Simulation summary

We ran r²SCAN+SOC on Ba2Pt3Cu [R-3m] and found that its volume per atom is 20.9 Å^3/atom.
When AgAu5Ge2 [Amm2] is calculated with DFT-PBEsol, the volume per atom is 17.2 Å^3/atom.
We ran PET-OMat-S (machine-learned potential) on Ca2Y4Ag3 [Amm2] and found that its volume per atom is 28.3 Å^3/atom.
We ran DFT-r2SCAN on Rb6BiAsS8 [P-43m] and found that its volume per atom is 32.5 Å^3/atom.
When UO3 [P212121] is calculated with DFT-HSE06, the volume per atom is 13.8 Å^3/atom. When UO3 (Pm-3m) is measured, the volume is 18.06 Å³/atom (diffraction).
We ran MACE-MPA-0 (machine-learned potential) on SnCoGe [F-43m] and found that its volume per atom is 17.5 Å^3/atom.
When Ba2Pt3 [Cmce] is calculated with DFT-PBEsol, the volume per atom is 24.3 Å^3/atom.
We ran DFT-HSE06 on Cd2HgTe3 [Cmc21] and found that its volume per atom is 35.4 Å^3/atom.